At the DFT (r2SCAN) level, a 2D slab of BiSScTe₂ (under an in-plane biaxial strain of +2%) shows a calculated minimum direct energy gap of 1.123 eV.
At the DFT (r2SCAN) level, 2H-CSi (space group P6₃mc, No. 186) (uniaxially strained by -1.5% along [0001], zero transverse strain) shows a calculated minimum direct energy gap of 4.393 eV. Measurements on unstrained CSi (cubic, F-43m) find a smallest direct gap of 6.0 eV (300 K).
According to optB88-vdW, LaO₄Ta (space group Cmmm, No. 65) has a calculated minimum direct energy gap of 2.562 eV.
According to DFT (PBE), CuI₄Na₃ (space group R-3m, No. 166) (at p = 1.5 GPa) has a calculated minimum direct energy gap of 1.959 eV.
According to PBE+U, ordered Mg₀.₅Zn₀.₅O (space group P-6m2, No. 187) (-2.25% (10-10) biaxial strain) has a calculated minimum direct energy gap of 2.538 eV. In experiments on Mg0.5Zn0.5O (alloy, P63mc), the band gap is 4.5 eV (film).
At the DFT (r2SCAN) level, 1T-HfS₂ (+2% biaxial strain in (0001), no Poisson relaxation) shows a calculated minimum direct energy gap of 1.782 eV.
At the GW (G0W0@PBEsol) level, cubic BaO₃Ti (-0.8% (001) biaxial strain) shows a calculated minimum direct energy gap of 3.308 eV. Measurements on unstrained BaO3Ti (Pm-3m) find a band gap of 3.41 eV (thermal gap from high-temperature equilibrium conductivity (above 600 C), conductivity minimum vs PO2).
At the WC level, ordered Cs₀.₅Rb₀.₅Cl (space group P-3m1, No. 164) (+3% biaxial strain in (0001), no Poisson relaxation) shows a calculated minimum direct energy gap of 4.886 eV.
According to HSE06@PBE, ordered AlP₀.₅As₀.₅ (space group P3m1, No. 156) (under +3.6% shear between [1-100] and [0001]) has a calculated minimum direct energy gap of 2.683 eV.
According to HSE06@PBE, ordered Ge₁.₅Si₁.₅N₄ (space group P-6, No. 174) has a calculated minimum direct energy gap of 4.510 eV.
According to B3PW91, C₂Ca-I has a calculated minimum direct energy gap of 4.166 eV.
According to GLLB-SC, zinc-blende AlAs (space group F-43m) (+0.5% biaxial strain in the (001) plane) has a calculated minimum direct energy gap of 3.032 eV. Experimentally, unstrained AlAs (zincblende, F-43m) has a smallest direct gap of 3.03 eV (300 K, excitonic gap, high impurity content, photoluminescence).